First-principles data

Measurements on Sr2ZnO2Cl2 (I4/mmm) find a band gap of 3.66 eV (powder, 295 K, diffuse reflectance). When Sr2ZnO2Cl2 in I4/mmm is calculated with HSEsol, the calculated band gap is 3.43 eV.